1. Al4CoSc2Si2 (I4/mmm, #139): r2SCAN meta-GGA shear elastic modulus 74 GPa, E 181 GPa
2. dehydroxylated pyrophyllite (Al2Si4O11) (P-1, #2): r2SCAN+rVV10 shear elastic modulus 38 GPa, E 93 GPa
3. W2NaO6 (P4/mmm, #123): DFT (PBE) shear elastic modulus 117 GPa, E 298 GPa
4. ZnBeIr2 (P4/mmm, #123): r2SCAN meta-GGA shear elastic modulus 102 GPa, E 268 GPa
5. Gd2OS2 (P21/c, #14): r2SCAN+rVV10 shear elastic modulus 45 GPa, E 117 GPa
6. kesterite CZGeS: r2SCAN meta-GGA shear elastic modulus 38 GPa, E 98 GPa
7. V5Si3O (P63/mcm): DFT (PBE) shear elastic modulus 116 GPa, E 291 GPa
8. Pd2YB2 (C2/c, #15): r2SCAN meta-GGA shear elastic modulus 56 GPa, E 151 GPa
9. Ruddlesden-Popper SrLa2Al2O7 (I4/mmm): r2SCAN meta-GGA shear elastic modulus 97.4 GPa, E 247 GPa; vs measured: shear modulus = 100 GPa (polycrystal, 88.1% dense, ultrasonic)
10. ThTe (thorium monotelluride) (P-6m2, #187): r2SCAN meta-GGA shear elastic modulus 40 GPa, E 102 GPa
11. Mn2SmSiC (Cmcm, #63): DFT (PBE) shear elastic modulus 85 GPa, E 213 GPa
12. HfGeS (P4/nmm, #129): r2SCAN meta-GGA shear elastic modulus 89.5 GPa, E 220 GPa
13. BaGe2 (barium digermanide) (Cmmm, #65): r2SCAN meta-GGA shear elastic modulus 20 GPa, E 51 GPa
14. ScCuSrSe3 (Cmcm, #63): r2SCAN+rVV10 shear elastic modulus 31 GPa, E 80 GPa
15. SnAuMgLi (F-43m, #216): DFT (PBE) shear elastic modulus 14 GPa, E 40 GPa
16. MnMg3O4 (Pmn21, #31): r2SCAN+rVV10 shear elastic modulus 42 GPa, E 114 GPa